Calculated properties

PbFeBa₂O₆ (Fm3̄m, no. 225), pressure: 12 GPa | HSE06 hybrid DFT (remark: not the ground state) | calculated energy gap 0.00 eV
W₇Nb (P4/mmm, no. 123), under uniaxial strain of +2.4% in the [110] direction | DFT (PBEsol) | calculated energy gap 0.00 eV
YCsCl₂Br₂ (R3m, no. 160) | HSE06@PBE | calculated energy gap 5.55 eV
CFN (Pmmn, no. 59) | vdW-DF3-opt1 | calculated energy gap 5.23 eV
Sb₂AsO₂ (C2/m, no. 12) | HSE06+D3(BJ) | calculated energy gap 0.78 eV
PbSi₃ (P3m1, no. 156) | HSE06 hybrid DFT | calculated energy gap 0.00 eV
TaScCa₂O₆ (Fm3̄m, no. 225), lattice parameters set to Ca₂ScBiO₆ values | MS-PBEl | calculated energy gap 3.39 eV
Y2Pd3ZnSi4 (P-4m2), -1% biaxial strain in the (001) plane | HSE06 hybrid DFT | calculated energy gap 0.00 eV
CuAgNiCo (Pmm2, no. 25), +1% [001] uniaxial strain, lateral dimensions fixed | r2SCAN meta-GGA | calculated energy gap 0.00 eV
XeCl₂ (xenon(II) chloride) (I4/mmm, no. 139) | HSE06+D3 (remark: doubtful: two programs disagree under rVV10) | calculated energy gap 4.70 eV
CdPb₆Te₇ (I4/mmm, no. 139) | DFT (PBEsol) | calculated energy gap 0.40 eV
SnNbZrS₆ (Cm, no. 8) | rev-vdW-DF2 | calculated energy gap 0.00 eV
NbTaHf₅C₃ (P3m1, no. 156) | DFT-LDA | calculated energy gap 0.00 eV
Bi₂O₂Te (bismuth oxytelluride) (I4/mmm, no. 139) | SCAN+rVV10 | calculated energy gap 0.00 eV
Ti₄TaS₆Se₄ (P3m1, no. 156), lattice parameters set to TaSn₄S₆Se₄ values | vdW-DF-cx | calculated energy gap 0.00 eV
layered perovskite MoSr₂O₄ (I4/mmm, no. 139), [110]–[001] shear strain: +3.6% | HSE06 hybrid DFT | calculated energy gap 0.00 eV; vs measured: unstrained MoSr2O4 (I4/mmm): band gap = 0 eV (a metal, no gap)
Mo₂VS₄ (C2/m, no. 12), under uniaxial strain of -1.2% in the [001] direction | DFT (PBEsol) | calculated energy gap 0.00 eV
Sn₂NbS₄Se₂ (P3m1, no. 156), lattice parameters set to NbMo₂S₄Se₂ values | BEEF-vdW | calculated energy gap 0.00 eV
Ni₂Pt₂Co₃Mn₃ (P4mm, no. 99) | HSE06 hybrid DFT (remark: doubtful: the cell isn't fully relaxed) | calculated energy gap 0.00 eV
δ′-niobium(III) nitride (P6₃/mmc, no. 194), [0001]–[11̄00] shear strain: +3.38% | HSE06 hybrid DFT | calculated energy gap 0.00 eV; vs measured: unstrained NbN (phase not stated): band gap = 0 eV (a metal, no gap)
CrAgCuO₄ (I4̄, no. 82) | SCAN0 | calculated energy gap 2.29 eV
BaSrNiVO6 (F-43m) | HSE06 hybrid DFT | calculated energy gap 0.00 eV
C₂₀H₁₄N₄ (P1̄, no. 2), pressure: 3 GPa | DD-RSH-CAM | calculated energy gap 3.35 eV
GeTiO₃ (P4mm, no. 99), pressure: 12 GPa | DFT-LDA | calculated energy gap 1.41 eV